{"compound": "TmNi4Be4", "space_group": "I4/mmm", "method": "PBE", "formation energy [eV/atom]": -0.40}
{"compound": "orthorhombic lithium hexaboride", "space_group": "Cmmm", "method": "PBE", "density [g/cm³]": 2.29, "energy above competing phases [meV/atom]": -23, "cohesive energy [eV/atom]": 5.75}
{"compound": "Ag2MgI4", "space_group": "Fd-3m", "method": "PBE", "formation energy [eV/atom]": -0.52}
{"compound": "orthorhombic Cs3Co2(ClO4)Cl6", "space_group": "Cmm2", "method": "r2SCAN", "density [g/cm³]": 3.37, "energy above competing phases [meV/atom]": 70, "cohesive energy [eV/atom]": 3.25}
{"compound": "cubic CsHgCl3", "space_group": "P2_13", "method": "PBE", "computed band gap [eV]": 3.09}
{"compound": "orthorhombic NaLa(CO3)2", "space_group": "Pmc2_1", "method": "r2SCAN", "density [g/cm³]": 3.91, "cohesive energy [eV/atom]": 6.04}
{"compound": "cubic Ti3CuC", "space_group": "Pm-3m", "method": "r2SCAN", "bulk modulus [GPa]": 167}
{"compound": "rhombohedral Na2Au3Sb2", "space_group": "R-3m", "method": "r2SCAN", "density [g/cm³]": 7.34, "cohesive energy [eV/atom]": 2.74, "states at Fermi level [per eV per atom]": 0.67}
{"compound": "Cu3Zn2In3S8", "space_group": "P-4", "method": "HSE06", "computed least direct gap [eV]": 1.55}
{"compound": "hexagonal Ca3ThS4", "space_group": "P6_3/mmc", "method": "r2SCAN+rVV10", "computed band gap [eV]": 0.00}
{"compound": "orthorhombic lanthanum tungsten nitride", "space_group": "Pna2_1", "method": "HSE06", "computed least direct gap [eV]": 1.37, "observed": "LaWN3 (R3c): smallest direct gap 2.2 eV (powder)"}
{"compound": "trigonal BiAlIrO6", "space_group": "P-31c", "method": "r2SCAN", "volume [Å³/atom]": 12.1}
{"compound": "rhombohedral Fe5Nb2O12", "space_group": "R3", "method": "r2SCAN+rVV10", "volume [Å³/atom]": 10.9}
{"compound": "CaNiGe3", "space_group": "I4mm", "method": "r2SCAN", "formation energy [eV/atom]": -0.44}
{"compound": "tetragonal FeCo2Be", "space_group": "P4/mmm", "method": "r2SCAN", "shear modulus [GPa]": 120, "Young's modulus [GPa]": 301}
{"compound": "Ca2NiGe2", "space_group": "C2/m", "method": "r2SCAN", "formation energy [eV/atom]": -0.64}
{"compound": "Sr3BiN", "space_group": "Pm-3m", "method": "HSE06", "computed band gap [eV]": 0.94, "observed": "band gap 0.89 eV (powder, diffuse reflectance)"}
{"compound": "monoclinic ferroferric oxide", "space_group": "Cm", "method": "r2SCAN+U", "volume [Å³/atom]": 10.8, "observed": "Fe3O4 (Fd-3m): volume 10.57 Å³/atom (diffraction)"}
{"compound": "monoclinic LiV2O5", "space_group": "Pm", "method": "r2SCAN", "magnetic moment [μB/atom]": 0.00}
{"compound": "orthorhombic SnV2O5", "space_group": "Pmmn", "method": "constrained RPA (on PBEsol's bands without spin)", "repulsion U in the frontier d bands by constrained RPA [eV]": 1.8, "ratio U/W of the frontier d bands by constrained RPA": 1.52, "ratio of the cost of moving an electron between two ions to its orbitals' spread by hopping": 1.66}
{"compound": "CsSnAs", "space_group": "P63mc", "method": "r2SCAN with spin-orbit coupling", "Rashba coefficient of the conduction edge in r2SCAN [eV Å]": 0.94, "share of the conduction edge's spins on one axis in r2SCAN [%]": 50, "overall share of the conduction edge's spins on one axis in r2SCAN [%]": 50, "valley splitting of the valence edge in r2SCAN [meV]": 0.000}
{"compound": "orthorhombic Ba2Cu2ZnSe4", "space_group": "Fddd", "method": "r2SCAN+rVV10", "volume [Å³/atom]": 26.9}
{"compound": "tetragonal Th3Sn2C", "space_group": "P4/mbm", "system": "treated as non-magnetic", "method": "r2SCAN", "volume [Å³/atom]": 26.1}
{"compound": "LaCo2Cu3", "space_group": "P6/mmm", "method": "PBE", "density [g/cm³]": 8.24, "energy above competing phases [meV/atom]": 107, "cohesive energy [eV/atom]": 4.16, "states at Fermi level [per eV per atom]": 0.93}
{"compound": "orthorhombic dicalcium aluminate", "space_group": "Ima2", "method": "HSE06", "computed band gap [eV]": 5.30}
{"compound": "monoclinic Hg3S2Cl2", "space_group": "C2/m", "method": "r2SCAN", "volume [Å³/atom]": 27.3, "observed": "Hg3S2Cl2 (I213): volume 25.52 Å³/atom (diffraction)"}
{"compound": "monoclinic SmMoO4", "space_group": "C2/c", "method": "r2SCAN+U", "density [g/cm³]": 6.92}
{"compound": "monoclinic Tl3BrF2", "space_group": "P2_1/m", "method": "HSEsol", "computed band gap [eV]": 3.67}
{"compound": "tetragonal Li2ZnTiO4", "space_group": "P4/nmm", "method": "r2SCAN", "volume [Å³/atom]": 9.0}
{"compound": "trigonal calcium magnesium nitride", "space_group": "P-3m1", "method": "PBE", "volume [Å³/atom]": 13.4}
{"compound": "SrEu4O5", "space_group": "I4/m", "method": "r2SCAN", "largest atomic moment [μB]": 6.65, "magnetisation [T]": 2.00, "size of the spin polarisation at Fermi level [%]": 87, "lead of parallel spins over the best other order [meV per magnetic atom]": 30}
{"compound": "monoclinic Rb2FeAuCl6", "space_group": "C2/m", "method": "r2SCAN+U+rVV10", "computed band gap [eV]": 0.61}